1. tetragonal SnGeN2 (space group I-42d, tetragonal), P = 16 GPa: PBE V/N 13.1 Å3/atom
2. tetragonal LaPd2Ge2 (lanthanum palladium germanide) (space group I4/mmm, tetragonal): PBE electronic DOS in a window of about ±0.2 eV centered on the Fermi energy 0.565 states/eV per atom
3. LaSb (space group Fm-3m), on the lattice of YSb: PBEsol average nearest-neighbor distance 3.059 Å, average distance from the La site to its 6 nearest neighbors 3.059 Å
4. trigonal GaAl2PAs2 (space group P3m1, trigonal), uniaxially strained by -1% along [0001]: PBEsol lowest zone-center optical phonon frequency (negative if imaginary) 59.56 cm-1, ⟨ε∞⟩ 10.26, zero-frequency electronic refractive index (directional average) 3.203
5. B1 AlN: PBE calculated Eg^dir 5.311 eV; vs expt.: AlN (F-43m): smallest direct gap 5.93 eV (film, spectroscopic ellipsometry)
6. Pd: PBE electronic DOS in a window of about ±0.2 eV centered on the Fermi energy 2.243 states/eV per atom, average Fermi velocity 2.733 10⁵ m/s, G_VRH 43.59 GPa, E_Hill 120.5 GPa, C11 203.2 GPa, C12 154.9 GPa; vs expt.: shear modulus 48 GPa (fcc, 293 K), Young's modulus 124 GPa (fcc), C11 234 GPa, C12 176 GPa (fcc, 298 K)
7. In6Te3SeS2, ultrathin sheet: HSE06@PBE calculated VBM–CBM gap 1.89 eV
8. Laves phase RbBi2, keeping the CsBi2 lattice: LDA calculated VBM–CBM gap 0.00 eV; vs expt.: unstrained RbBi2 (Fd-3m): band gap 0 eV (a metal, no gap)
9. tetragonal PbAl2ZrO6 (lead aluminum zirconium oxide) (space group I-42m, tetragonal), P = 15 GPa: r²SCAN V/N 9.7 Å3/atom
10. rutile MgF2 (space group P42/mnm), -1.2% biaxial strain in the (001) plane: PBEsol static dielectric constant ε0 5.4; vs expt.: unstrained MgF2 (P42/mnm): static permittivity 5 (bulk value)
11. cubic perovskite BaZrO3, initial space group: Pm-3m: WC calculated VBM–CBM gap 3.00 eV; vs expt.: band gap 5.0 eV (perovskite, powder, optical spectroscopy)
12. orthorhombic KFeCl3 (potassium iron chloride) (space group Pnma, orthorhombic), +1.5% biaxial strain parallel to (010): PBEsol longest K–neighbour distance in the first coordination sphere 3.379 Å, out-of-plane strain normal to (010) -0.840 %
13. hexagonal TaO2 (tantalum oxide) (space group P63/mmc, hexagonal): PBE+D3(BJ) electronic DOS in a window of about ±0.2 eV centered on the Fermi energy 0.904 states/eV per atom
14. tetragonal Sr2TiHfO6 (strontium titanium hafnium oxide) (space group P4mm, tetragonal): LDA C33 259.8 GPa, C44 86.46 GPa, ν (Hill average) 0.264, aggregate compressional wave velocity VP 6.780 km s⁻¹, polycrystalline shear wave velocity 3.841 km s⁻¹, Debye temperature ΘD from the average sound velocity 547.4 K
15. tetragonal Pb2RuNbO6 (lead ruthenium niobium oxide) (space group I4/m, tetragonal): LDA magnetic moment 0.09 μ_B/atom
16. monoclinic Nb6C5 (space group C2/m, monoclinic): PBEsol electronic DOS in a window of about ±0.4 eV centered on the Fermi energy 0.344 states/eV per atom
17. Y4CrCo2Ga16 (space group P4/mmm): PBE ΔEf -0.47 eV per atom
18. Sb4SeTe5 (space group R-3m): PET-OMat-S+D3(BJ) (machine-learned potential) (remark: without LO-TO splitting) maximum zone-center phonon frequency (no LO-TO splitting) 180 cm-1
19. trigonal NbWSe4 (niobium tungsten selenide) (space group P-3m1, trigonal): GFN1-xTB (tight binding) calculated VBM–CBM gap 0.00 eV
20. orthorhombic SiO2 (space group C2221, orthorhombic), uniaxially strained by +3% along [001]: HSE06@PBE calculated Eg^dir 7.458 eV; vs expt.: unstrained SiO2 (P42/mnm): optical gap 8.75 eV (single crystal, 290 K, optical absorption threshold)
21. orthorhombic GaAl2N3 (gallium aluminum nitride) (space group Immm, orthorhombic), uniaxially strained by +1.6% along [100]: PBEsol (remark: doubtful) effective mass of electrons 0.37 m_e
22. tetragonal GeS2 (space group I-42d): vdW-DF-cx G_VRH 17.60 GPa, E_Hill 43.02 GPa, C11 44.86 GPa, C12 2.77 GPa, C13 28.66 GPa; vs expt.: GeS2 (amorphous): shear modulus 6.06 GPa (glass, listed for glass transition range), Young's modulus 20 GPa
23. tetragonal Na2S (sodium sulfide) (space group P42/mnm, tetragonal): r²SCAN+D3(BJ) average nearest-neighbor distance 2.663 Å, a-axis lattice constant 6.006 Å, lattice parameter c 4.396 Å, Na-site bond distance averaged over the first neighbor shell 2.663 Å
24. tetragonal MnCuCd2 intermetallic (space group P4/mmm, tetragonal): PBE electronic DOS in a window of about ±0.2 eV centered on the Fermi energy 0.629 states/eV per atom, near-EF spin polarization -49.05 %, maximum atom-resolved spin moment 3.660 μB